DFT results

With DFT-LDA, we obtain for antifluorite rubidium telluride (space group Fm-3m) (-1% strain applied along the [001] axis) a volume of 46.7 Å3/atom.
With DFT (PBEsol), we obtain for cubic lutetium titanium hydride LuTi3H8 (space group Pm-3m) a volume of 7.7 Å3/atom.
Calculations on antifluorite beryllium carbide with DFT (PBEsol) yield a volume of 6.7 Å3/atom. In experiments on it, the volume is 6.77 Å³/atom (diffraction).
Calculations on monoclinic barium strontium cadmium arsenide BaSrCd4As4 (space group C2/m) with DFT (PBE) yield a volume of 27.4 Å3/atom.
Calculations on B2 MgAg with DFT (PBE) yield a volume of 18.5 Å3/atom. Measurements on it find a volume of 17.64 Å³/atom (diffraction).
Calculations on tetragonal HfTiCN (space group P4/mmm) with DFT (PBEsol) yield a volume of 10.8 Å3/atom.
Calculations on tetragonal Ti-Ru-Rh-Al compound TiRuRhAl (space group P4mm) with r2SCAN meta-GGA yield a volume of 13.9 Å3/atom.
Calculations on hexagonal Au-Pd-Sn compound AuPd2Sn (space group P-6m2) with DFT (PBE) yield a volume of 18.7 Å3/atom.
Calculations on L11 PtCu ((0001) in-plane biaxial strain of +3%) with PET-MAD-S 1.6 (machine-learned potential) yield a volume of 14.1 Å3/atom.
With AM05, we obtain for rhombohedral aluminum carbide (at 4 gigapascals) a volume of 11.2 Å3/atom. When Al4C3 (R-3m) at ambient pressure is measured, the volume is 11.42 Å³/atom (diffraction).
With DFT-LDA, we obtain for cubic Ca3PCl3 (space group Pm-3m) ((001) in-plane biaxial strain of -1.5%) a volume of 24.0 Å3/atom. In the lab, unstrained Ca3PCl3 (Pm-3m) shows a volume of 26.22 Å³/atom (diffraction).
With DFT (PBEsol), we obtain for tetragonal copper zinc oxide CuZnO2 (space group I-42d) a volume of 11.5 Å3/atom.
With r2SCAN meta-GGA, we obtain for LaCu2Si2 (space group I4/mmm) a volume of 17.0 Å3/atom.
Calculations on cubic trivanadium silicide with LAK yield a volume of 13.3 Å3/atom. Experiment gives V3Si (Pm-3n) a volume of 13.03 Å³/atom (diffraction).
With PET-OMAD-S (machine-learned potential), we obtain for orthorhombic indium(I) chloride (InCl) (space group Cmcm) a volume of 27.7 Å3/atom. As measured, InCl (P213) has a volume of 29.56 Å³/atom (diffraction).
Calculations on hexagonal cadmium sulfide (at 6 gigapascals) with DFT (PBEsol) yield a volume of 22.9 Å3/atom. As measured, CdS (P63mc) at ambient pressure has a volume of 25.12 Å³/atom (diffraction).